{"formula": "As3 Na1 Rh4", "sg": "P4/mmm", "case": "no spin", "xc": "DFT (r2SCAN)", "bulk modulus B_0 [GPa]": 121}
{"formula": "Hf1 N2 W1", "sg": "P6₃/mmc", "xc": "DFT (r2SCAN)", "mean atomic volume [Å3/atom]": 10.8}
{"formula": "β-lithium vanadyl arsenate", "xc": "r2SCAN+U", "magnetic moment per atom [μ_B/atom]": 0.00}
{"formula": "Fe3 O5 Ti1", "sg": "P1", "xc": "r2SCAN+U", "calculated minimum vertical gap between the valence and conduction bands [eV]": 1.60}
{"formula": "Hf5 Se12 Sn2", "sg": "R3̄m", "xc": "r2SCAN+rVV10", "enthalpy of formation [eV/atom]": -1.29}
{"formula": "Cs1 F5 Rb4", "sg": "C2/m", "xc": "DFT (r2SCAN)", "magnetic moment per atom [μ_B/atom]": 0.00}
{"formula": "half-Heusler LiInSn", "sg": "F-43m", "xc": "DFT (r2SCAN)", "mass density [g/cm3]": 5.26, "E_coh [eV/atom]": 2.71}
{"formula": "Br2 Cl1 Cs1 Pb1", "sg": "Pnma", "experimental value": "Br2 Cl1 Cs1 Pb1 (alloy, Pnma): band gap 2.59 eV", "xc": "hybrid DFT (HSE06)", "calculated minimum vertical gap between the valence and conduction bands [eV]": 2.77}
{"formula": "lutetia", "sg": "R3̄c", "case": "no spin", "experimental value": "Lu2O3 (Ia-3): band gap 5.79 eV (optical spectra)", "xc": "hybrid DFT (HSE06)", "calculated bandgap [eV]": 5.87}
{"formula": "Be1 Ca2 Si2", "sg": "Cmcm", "xc": "DFT (r2SCAN)", "enthalpy of formation [eV/atom]": -0.47}
{"formula": "Al1 Ir1 S3", "sg": "Pna2₁", "xc": "r2SCAN+rVV10", "mass density [g/cm3]": 6.49, "E_compound − E_competing phases [meV per atom]": 58, "E_coh [eV/atom]": 4.95}
{"formula": "MgWTcO6", "sg": "P-421m", "xc": "r2SCAN+U", "mass density [g/cm3]": 6.74, "E_compound − E_competing phases [meV per atom]": 36}
{"formula": "Ti4H", "sg": "Pm-3m", "xc": "DFT (r2SCAN)", "enthalpy of formation [eV/atom]": -0.09}
{"formula": "Cs4 Ge1 Si3", "sg": "Cc", "xc": "DFT (r2SCAN)", "mass density [g/cm3]": 3.57, "E_compound − E_competing phases [meV per atom]": 14, "E_coh [eV/atom]": 2.77}
{"formula": "V2SiO4", "sg": "Pmma", "xc": "r2SCAN+U", "enthalpy of formation [eV/atom]": -2.53}
{"formula": "Ba1 Ca1 Fe4 O8", "sg": "P3̄1m", "experimental value": "volume 13.93 Å³/atom (diffraction)", "xc": "DFT-PBE", "mean atomic volume [Å3/atom]": 14.0}
{"formula": "As1 Cd1 Na1", "sg": "P6₃/mmc", "xc": "r2SCAN+rVV10", "calculated bandgap [eV]": 0.23}
{"formula": "double perovskite Ba₂ErRuO₆", "xc": "DFT (r2SCAN)", "current spin polarization along the optimal direction [%]": 0.0, "maximum altermagnetic splitting ΔE_max [eV]": 0.00, "average AM spin splitting [eV]": 0.000}
{"formula": "Cl6 Cs2 Lu1 Rb1", "sg": "Fm3̄m", "xc": "hybrid DFT (HSE06)", "calculated minimum vertical gap between the valence and conduction bands [eV]": 6.35}
{"formula": "Cs2 Pd2 Se4 Te1", "sg": "Fmmm", "xc": "DFT (r2SCAN)", "mass density [g/cm3]": 5.34, "E_compound − E_competing phases [meV per atom]": 83, "E_coh [eV/atom]": 3.14}
{"formula": "F6 Mn2 Ni1", "sg": "P4₂/mnm", "xc": "DFT (r2SCAN)", "magnetic moment per atom [μ_B/atom]": 0.00}
{"formula": "K1 O6 Tl1 U2", "sg": "Fm3̄m", "xc": "DFT (r2SCAN)", "mean atomic volume [Å3/atom]": 16.1}
{"formula": "Ag3 La12 Mn2 Zn2", "sg": "Immm", "xc": "DFT (r2SCAN)", "mean atomic volume [Å3/atom]": 30.2}
{"formula": "Ca15 P3 Sc2", "sg": "R3̄m", "xc": "DFT (r2SCAN)", "mean atomic volume [Å3/atom]": 36.6}